crystal & symmetry & system & functional & result & expt. \\
\hline
CdPtSr$_{2}$ & R3m, #160 & - & GGA-PBEsol & near-Fermi-level density of states (DOS, window half-width ≈ 0.2 eV) 0.614 states/eV per atom & - \\
Cu$_{2}$NiTaTi & P4/nmm, #129 & -2.4% (110) biaxial strain & r²SCAN & volume per atom 13.3 Å^3/atom & - \\
Pd$_{2}$Si & P$\bar{6}$2m, #189 & - & SevenNet-0 (machine-learned potential) & volume per atom 14.6 Å^3/atom & volume = 13.94 Å³/atom (diffraction) \\
PtHfSr$_{2}$O$_{6}$ & C2/m, #12 & pressure: 20 GPa & HSE & a-axis length 9.514 Å; b lattice parameter 5.454 Å; lattice parameter c 5.576 Å; density 9.112 g cm⁻³; average distance from each atom to its closest neighbor 2.048 Å; minimum distance from Sr to its nearest neighbors 2.428 Å & - \\
La$_{3}$S$_{4}$ & R$\bar{3}$m, #166 & - & rVV10 & enthalpy of formation -2.20 eV atom⁻¹ & La3S4 (I-43d): formation enthalpy = -401 kcal/mol (298 K) \\
MnTl$_{2}$SiSe$_{4}$ & I$\bar{4}$2m, #121 & - & r2SCAN+rVV10 & electron effective mass m* 0.32 m0 & - \\
V$_{2}$NaScO$_{7}$ & C2, #5 & at the lattice parameters of ScAgV$_{2}$O$_{7}$ & HSE & calculated bandgap 4.74 eV & - \\
VTe & Cmcm & - & HSE & maximum spin magnetic moment on a single atom 2.437 Bohr magnetons & - \\
Ga2AsBi & I-42d & - & GGA-PBEsol & enthalpy of formation -0.12 eV atom⁻¹ & - \\
VMgF$_{6}$ & C2/m, #12 & -2% (100) biaxial strain & HSE & calculated bandgap 2.89 eV & - \\
LuSbO$_{3}$ & R3m, #160 & - & GGA-PBEsol & ε(0) 9.1 & - \\
CsMg2Pb2As3 & Pmmm & - & PET-MAD-S 1.6 (machine-learned potential) & enthalpy of formation -0.36 eV atom⁻¹ & - \\